At the PBEsol level, CrSnO2 (space group P63/mmc) (+0.75% biaxial strain in the (11-20) plane) (remark: without LO-TO splitting) shows an ω$_{max}$(Γ) of 539 1/cm.
At the PBEsol level, RaMgPH (space group #156) ((0001) biaxial strain, ε$_{∥}$ = +1%, ε$_{⊥}$ = 0) shows a frequency of the lowest Γ-point optical mode (negative values denote imaginary frequencies) of 120.1 1/cm, a mean electronic dielectric constant ε$_{∞}$ of 7.978 and a polarization-averaged long-wavelength refractive index of 2.825.
At the PBEsol level, In$_{4}$Sb$_{3}$P (space group #8) (-1% uniaxial strain parallel to [001]) shows a V/N of 32.0 Å^3/atom.
At the HSE03 level, BaCu$_{2}$S$_{2}$ (space group #141) (under biaxial strain of -3% in the (001) plane) shows a calculated direct gap E$_{g}$,dir of 2.446 eV. When unstrained BaCu2S2 (α, Pnma) is measured, the band gap is 2.3 eV.
According to PBEsol+D3(BJ), BaS$_{3}$ (space group #41) has a V/N of 25.9 Å^3/atom. Measurements on BaS3 (P21212) find a volume of 24.16 Å³/atom (diffraction).
According to SCAN, D019 Fe$_{3}$Sn (under biaxial strain of +2.4% in the (0001) plane) has a V/N of 14.4 Å^3/atom. As measured, unstrained Fe3Sn (P63/mmc) has a volume of 13.98 Å³/atom (diffraction).
At the PBEsol level, Li2CaMgBrCl5 (space group P1) shows a G$_{VRH}$ of 15.32 GPa, a Hill-averaged Young's modulus of 39.59 GPa, a highest phonon frequency at q = 0 for the cell used in the calculation of 313.3 1/cm, a ΔH$_{mix}$ relative to Li$_{2}$CaMgCl$_{6}$ (R3) and Li$_{2}$CaMgBr$_{6}$ (R3) of 0.904 meV atom⁻¹, a Hill-averaged Poisson ratio of 0.292 and a v$_{L}$ (polycrystal) of 4.518 km s⁻¹.
According to LDA, Pt$_{8}$Sn (space group #139) (remark: doubtful: it includes the strain energy of another functional's geometry) has a formation energy of -0.14 eV/atom.
At the SevenNet-l3i5 (machine-learned potential) level, NbRh (space group #123) (under biaxial strain of +1.6% in the (100) plane) shows a frequency of the lowest Γ-point optical mode (negative values denote imaginary frequencies) of 73.57 1/cm.
At the PBEsol level, W$_{2}$B (space group #140) (under biaxial strain of -1.5% in the (110) plane) shows an electronic density of states near the Fermi level (within about 0.2 eV) of 0.565 states/eV per atom, an energy difference ΔE with respect to the unstrained lattice of 11.13 meV atom⁻¹ and a mean biaxial stress (tension positive) of -10.31 GPa.
According to r2SCAN, AlB$_{3}$N$_{4}$ (space group #215) (-3% uniaxial strain parallel to [111]) has a V/N of 6.8 Å^3/atom.
According to PBEsol, Sn3Si2 (space group Imm2) (+1% uniaxial strain along [010]) has a frequency of the lowest Γ-point optical mode (negative values denote imaginary frequencies) of 35.42 1/cm.
According to MACE-MPA-0 (machine-learned potential), ZrTaHf2 (space group Fm-3m) has an elastic stiffness coefficient c$_{11}$ of 67.86 GPa, an elastic stiffness coefficient c$_{12}$ of 116.2 GPa and an elastic stiffness coefficient c$_{44}$ of 40.07 GPa.
At the r2SCAN level, Ta$_{4}$Mo (space group #166) shows an electronic density of states near the Fermi level (within about 0.2 eV) of 1.020 states/eV per atom, a ħω_p (directional average) of 6.287 eV, a bare in-plane plasma frequency ω$_{p}$,ab of 6.354 eV, a Drude plasma frequency for light polarized along c of 6.152 eV, a bulk resistivity × MFP, directional mean of 6.551 10⁻¹⁶ Ω m² and a ρλ perpendicular to the c-axis of 6.302 10⁻¹⁶ Ω m².
At the r2SCAN level, BaZrS$_{3}$ (space group #221) shows a V/N of 25.5 Å^3/atom.
At the PBEsol level, Ru$_{2}$IrSi$_{3}$ (space group #123) shows a formation energy of -0.59 eV/atom.
At the PET-OMat-S (machine-learned potential) level, NiAlAs (space group #216) shows a G$_{VRH}$ of 31.25 GPa, a Hill-averaged Young's modulus of 86.05 GPa, an elastic stiffness coefficient c$_{11}$ of 151.2 GPa, an elastic stiffness coefficient c$_{12}$ of 98.74 GPa, an elastic stiffness coefficient c$_{44}$ of 35.15 GPa and a Hill-averaged Poisson ratio of 0.377.
At the LDA level, Sc2Se3 (space group Immm) (+0.5% uniaxial strain along [010]) shows a V/N of 23.0 Å^3/atom.
At the HSE06 level, LiO8 (space group C2) (remark: doubtful: the k-mesh, or the interpolation on it, may be too coarse) shows an electronic density of states near the Fermi level (within about 0.2 eV) of 0.200 states/eV per atom.
According to HSE06, MgLuCu$_{3}$Ag (space group #160) (in the MgScCu$_{3}$Ag lattice) has an electronic density of states near the Fermi level (within about 0.2 eV) of 0.409 states/eV per atom.
According to mTASK, sphalerite-type CdSe ((111) biaxial strain, ε$_{∥}$ = +3%, ε$_{⊥}$ = 0) has a calculated direct gap E$_{g}$,dir of 1.963 eV. In experiments on unstrained CdSe (sphalerite, F-43m), the band gap is 1.7 eV (300 K, direct).
At the LDA level, LiCuGa$_{2}$Se$_{2}$S$_{2}$ (space group #5) shows a formation energy of -0.77 eV/atom.
According to r2SCAN, Na3VO4 (space group P-43m) has an average lattice thermal conductivity at 300 K of 6.662 W m⁻¹ K⁻¹ and an isotropic average of the lattice thermal conductivity tensor at 300 K in the absence of isotopic disorder of 6.668 W m⁻¹ K⁻¹.
According to SevenNet-l3i5 (machine-learned potential), TaRuIrCo (space group Pmmm) has a V/N of 14.3 Å^3/atom.